First-principles data

hybrid DFT (HSE06) predicts that Ag2AsSe3 (No. 44) has a calculated VBM–CBM gap of 0.00 eV.
HISS predicts that the (11-20) surface plane of As2Li4Sr (No. 166) (8.7 Å thin film) has a calculated VBM–CBM gap of 1.92 eV.
r2SCAN+D3(BJ)-ATM+SOC gives IrLaZn (No. 187) a calculated VBM–CBM gap of 0.00 eV.
HISS predicts that AgPdSnZr (No. 216) has a calculated VBM–CBM gap of 0.00 eV.
r2SCAN+D4 predicts that the (100) surface of Ag8Al (I4/mmm) (17.1 Å film) has a calculated VBM–CBM gap of 0.00 eV.
hybrid DFT (HSE06) gives the (100) surface plane of Al4Cu2Ir2Ru (No. 119) (8.1 Å thin film) a calculated VBM–CBM gap of 0.00 eV.
M06-SX predicts that ordered Al0.375Ga0.625As0.875Sb0.125 (No. 6) has a calculated VBM–CBM gap of 1.24 eV.
hybrid DFT (HSE06) predicts that the (010) surface of Cd2Zn3S5 (Cm) (5.8 Å film) has a calculated VBM–CBM gap of 3.13 eV.
hybrid DFT (HSE06) predicts that Be3HgS4 (No. 215) has a calculated VBM–CBM gap of 3.44 eV.
hybrid DFT (HSE06) gives AsRuTe (No. 14) a calculated VBM–CBM gap of 1.64 eV.
hybrid DFT (HSE06) predicts that the (110) surface plane of AsBiCa2 (No. 123) (10.0 Å thin film) has a calculated VBM–CBM gap of 0.00 eV.
AM05 predicts that the (100) surface plane of AlO6TaTi (No. 102) (4.6 Å thin film) has a calculated VBM–CBM gap of 3.27 eV.
hybrid DFT (HSE06) predicts that the (100) surface of Ti2C (Pnma) (9.9 Å film) has a calculated VBM–CBM gap of 0.00 eV.
hybrid DFT (HSE06) predicts that Be3GeLi6Si2 (No. 44) has a calculated VBM–CBM gap of 0.68 eV.
hybrid DFT (HSE06) gives a (10-10) film of CdO (about 13 Å thick) a calculated VBM–CBM gap of 1.29 eV.
In the lab, Mg0.25Zn0.75O (alloy, P63mc) shows a band gap of 3.83 eV (film, optical absorption). HISS predicts that the (100) surface plane of ordered Mg0.25Zn0.75O (No. 139) (10.6 Å thin film) has a calculated VBM–CBM gap of 3.62 eV.